Ge2SnTiO6 (No. 123) by HSE06 → theoretical bandgap 2.75 eV
HfTiF8 (P2) by PBE+D3(BJ) → mean first-shell distance ⟨R⟩ for the F site 1.994 angstrom
SnGeSTe (No. 160), -3.6% biaxial strain in the (0001) plane by rev-vdW-DF2 → V/N 26.8 A^3/atom
GeSb2Se2Te2 (No. 119) by r2SCAN → V/N 28.4 A^3/atom
Na2BiSbO6 (No. 146) by MACE-MPA-0 (machine-learned potential) → lowest q = 0 optical phonon frequency ν_opt (minus sign if imaginary) 99.09 cm⁻¹
Fe6CuNi (No. 123) by PBE → net magnetic moment μ 2.00 μB/atom
wurtzite ZnSe (No. 186), +2% biaxial strain in the (0001) plane, other dimensions held by HSE06@PBE → theoretical lowest direct bandgap 2.271 eV [observed: unstrained ZnSe (wurtzite, P63mc): band gap = 2.8 eV (300 K, direct)]
CaPt (No. 198) by PET-MAD-S 1.6 (machine-learned potential) → lowest q = 0 optical phonon frequency ν_opt (minus sign if imaginary) -25.99 cm⁻¹
Sr2CaTi3O9 (No. 123), at 1.5 GPa by AM05 (remark: doubtful) → harmonic mean of the directional hole effective masses 1.119 m_e
Cu2VOF4 (No. 63) by PBE+U → formation enthalpy -2.09 eV atom⁻¹
CuAlTe2 (No. 122) by PBEsol → density 5.334 g/cm³, average nearest-neighbor distance 2.574 angstrom, lattice constant a 6.001 angstrom, lattice constant c 11.95 angstrom, mean bond length between the Te site and its 4 nearest neighbours 2.596 angstrom [observed: density = 5.5 g/cm³ (chalcopyrite), a = 5.976, c = 11.8 Å (chalcopyrite, 298 K)]
ordered Cd0.5Hg0.5S (No. 8), +0.5% uniaxial strain along [100] by r2SCAN → theoretical bandgap 0.64 eV
BiSbSe3, isolated sheet, +1% uniaxial strain along a shortest lattice vector by PBEsol → E_vac − E_VBM 5.63 eV
Ta2Ti2Si3Ge (No. 6) by PBEsol → V/N 15.4 A^3/atom
4H-Ag, started as P63/mmc by PBEsol → DOS near E_F (about ±0.2 eV) 0.273 states/eV per atom, energy relative to the R-3m phase -1.59 meV/atom
Mg4CdZnAs4 (Pm) by r2SCAN → theoretical lowest direct bandgap 1.056 eV
Al2TeSe (R3m) by PBE+D3 → K_0 28 GPa
LaNbO4 (No. 65), on the lattice of YNbO4 by r2SCAN → average nearest-neighbor distance 1.991 angstrom, mean bond length between the La site and its 6 nearest neighbours 2.283 angstrom
In2AlAsSb2 (No. 156), +3% biaxial strain in the (0001) plane, other dimensions held by LDA → lowest q = 0 optical phonon frequency ν_opt (minus sign if imaginary) 37.87 cm⁻¹
BaAuAs (No. 194) by PET-OMAD-S (machine-learned potential) → V/N 26.7 A^3/atom
Cs6OBr4 (No. 167) by PBEsol → V/N 41.6 A^3/atom
ordered BaSe0.5S0.5 (No. 123) by rev-vdW-DF2 (remark: without LO-TO splitting) → ω_max(Γ) 149 cm⁻¹
vacancy-ordered double perovskite Cs2TeCl6, at 3 GPa by MACE-MPA-0 (machine-learned potential) → V/N 29.2 A^3/atom [observed: Cs2TeCl6 (Fm-3m) at ambient pressure: volume = 31.65 Å³/atom (diffraction)]
ordered Mo0.5W0.5S2 (No. 187) by LDA → V/N 16.9 A^3/atom